Computed values

| formula | symmetry | system | functional | remark | top zone-centre optical mode [cm^-1] | experiment |
|---|---|---|---|---|---|---|
| LiCl | Fm-3m | constrained to the LiBr lattice | DFT-PBEsol | without LO-TO splitting | 33 | LiCl (Fm-3m): highest zone-centre phonon = 201 cm⁻¹ (film, far-infrared transmission) |
| TaAlN2 | P-3m1 | - | MACE-MPA-0 (machine-learned potential) | without LO-TO splitting | 652 | - |
| SrBaF4 | P4/mmm | - | DFT-PBEsol | without LO-TO splitting | 337 | - |
| 2H-Si | - | +4.5% biaxial strain in (0001), no Poisson relaxation | MACE-MPA-0 (machine-learned potential) | without LO-TO splitting | 401 | unstrained Si (4-layer polytype, P63/mmc): highest zone-centre phonon = 516 cm⁻¹ (powder, Raman at room temperature) |
| In4Ga2P3As3 | Cm | - | PET-OMAD-S (machine-learned potential) | without LO-TO splitting | 325 | - |
| zinc-blende GaAs | F-43m | +2% biaxial strain in (001), no Poisson relaxation | DFT-PBE | without LO-TO splitting | 244 | unstrained GaAs (F-43m): highest zone-centre phonon = 267.5 cm⁻¹ (zone-centre TO phonon) |
| Ba2ZrTiO6 | Fm-3m | +2% equibiaxial strain in (001) | rigid-ion Morse (force field) | without LO-TO splitting | 835 | - |
| Ta2CN | P-6m2 | +2.4% uniaxial strain parallel to [0001] | SevenNet-0 (machine-learned potential) | without LO-TO splitting | 590 | - |
| Co4SiGe3 | R3 | - | PET-OMat-S (machine-learned potential) | without LO-TO splitting | 379 | - |
| 2H delafossite CuGaO2 | - | +3% equibiaxial strain in (0001) | DFT-PBEsol | without LO-TO splitting | 736 | unstrained CuGaO2 (rhombohedral delafossite, R-3m): highest zone-centre phonon = 729 cm⁻¹ (Raman spectroscopy) |
| Sn3SSe5 | P3m1 | - | SevenNet-0+D3(BJ) (machine-learned potential) | without LO-TO splitting | 263 | - |
| rock-salt CdSe | - | - | DFT-PBEsol | without LO-TO splitting | 100 | CdSe (phase not stated): zone-centre TO phonon = 171 cm⁻¹ (77 K, A1, Raman scattering) |
| MgGeO3 | P4mm | - | DFT (LDA) | without LO-TO splitting | 758 | MgGeO3 (R-3): highest zone-centre phonon = 722 cm⁻¹ (powder, Raman and infrared spectroscopy) |
| double perovskite Cs2AgInBr6 | Fm-3m | at 6 GPa | DFT-PBE | without LO-TO splitting | 216 | - |
| LiMg2Pt | Fm-3m | - | DFT-r2SCAN | without LO-TO splitting | 369 | - |
| AgAlSSe | R3m | +3% equibiaxial strain in (0001) | PET-OMAD-S+D3(BJ) (machine-learned potential) | without LO-TO splitting | 513 | - |